Calculated properties

Q: What does hybrid DFT (HSE06) give for Ba₂Y₂Ge₂O in I4/mmm?
A: The theoretical band gap is 0.00 eV.

Task: estimate the DFT (PBEsol) result for MgPb3Se4 in P-43m.
Answer: ΔEf -0.47 eV atom⁻¹

Task: estimate the r2SCAN+D3(BJ) result for methane (CH₄) in I4̄3m.
Answer: strong-absorption onset (α = 10 μm⁻¹) 9.038 eV, 589 nm reflectivity 3.101 %, n at 589 nm 1.427, 589 nm extinction coefficient 0.000, n at 193 nm 1.535 and 193 nm extinction coefficient 0.000

Q: What does HSE06+D3(BJ) give for 1T-tantalum diselenide (remark: doubtful: it includes the strain energy of another functional's geometry)?
A: The ΔEf is -0.88 eV atom⁻¹.

Q: What does DFT (r2SCAN) give for GaAl₅P₄As₂ in Cm?
A: The direction-averaged hole mass mh (harmonic mean) is 0.382 m₀.

Q: What does DFT-LDA give for LiCdBN₂ in I4̄m2?
A: The elastic tensor component C13 is 81.74 GPa, the elastic tensor component C33 is 165.2 GPa, the elastic tensor component C44 is 7.50 GPa, the ν (Hill average) is 0.411, the longitudinal sound velocity vl (polycrystalline) is 5.603 km/s and the polycrystalline transverse sound velocity is 2.178 km/s.

Q: What does PBEsol+SOC give for Ba3FeSn2O9 in P-3m1?
A: The density of states within about 0.4 eV of the Fermi energy is 0.148 states/eV per atom, the largest single-site spin moment (m_max) is 3.198 μB and the largest single-atom μ_orb (magnitude) is 0.014 μB.

Task: estimate the DFT (r2SCAN) result for Ca2Ir4InSi3 in P-4m2.
Answer: compression modulus 156 GPa

Task: estimate the DFT (PBEsol) result for Hf₆Bi₂P in P6̄2m.
Answer: average volume per atom 20.8 Å³ per atom

Q: What does DFT (PBEsol) give for In5Ga3Sb4As4 in R3m?
A: The theoretical band gap is 0.00 eV.

Q: What does DFT (PBEsol) give for Ti₅Ru₃ in Im3̄m?
A: The average volume per atom is 14.5 Å³ per atom.

Q: What does DFT (PBEsol) give for PdCu4In in F-43m?
A: The theoretical band gap is 0.00 eV.

Q: What does MACE-MPA-0 (machine-learned potential) give for TiMnCo₄ in F4̄3m?
A: The ΔEf is -0.16 eV atom⁻¹.

Q: What does BLYP+D3 give for KClF₆ in R3̄m ((112̄0) biaxial strain, ε = -0.8%)?
A: The E_strained − E_unstrained is 0.417 meV atom⁻¹ and the average of the two in-plane principal stresses (tension taken as positive) is -0.563 GPa.

Q: What does hybrid DFT (HSE06) give for platinum(II) sulfide (PtS) in P4₂/m ((100) biaxial strain, ε = +1%)?
A: The average volume per atom is 17.2 Å³ per atom.
Experiment gives unstrained PtS (P42/mmc) a volume of 18.36 Å³/atom (diffraction).

Q: What does AM05 give for InAl2B2BiSb4 in Imm2 (+2.25% shear strain between [001] and [100])?
A: The theoretical band gap is 0.00 eV.

Q: What does rev-vdW-DF2 give for TiPtS₄ in P2/m?
A: The ΔEf is -0.90 eV atom⁻¹.

Task: estimate the TM result for Mn3Pt in Pm-3m (spins parallel) (remark: doubtful: the cell isn't fully relaxed).
Answer: theoretical band gap 0.00 eV
In experiments on Mn3Pt (cubic L1_2, Pm-3m), the band gap is 0 eV (metallic, no gap).

Q: What does PBEsol+DMFT give for IrCo3Ag3Cu in P-4m2?
A: The largest long-lived d-shell local moment in the paramagnetic state is 1.727 μB and the largest instantaneous d-shell magnetic moment is 1.907 μB.

Task: estimate the hybrid DFT (HSE06) result for In₂ZrCl₆ in P3̄1m (under 1.5 GPa).
Answer: theoretical min. direct gap 2.614 eV

Task: estimate the PET-OMat-S (machine-learned potential) result for Ti4AuC2As in P-6m2 (+4.5% uniaxial strain along [11-20]).
Answer: E_strained − E_unstrained 13.54 meV atom⁻¹ and uniaxial tensile stress (negative in compression) 7.189 GPa

Q: What does hybrid DFT (HSE06) give for LiYNiSn in F4̄3m?
A: The theoretical min. direct gap is 1.122 eV.

Task: estimate the DFT (PBEsol) result for MnNi₁₅ in Pm3̄m.
Answer: average volume per atom 10.5 Å³ per atom

Q: What does rVV10 give for TiWSe₄ in P2/m (remark: without LO-TO splitting)?
A: The highest Γ-point phonon frequency is 300 cm⁻¹.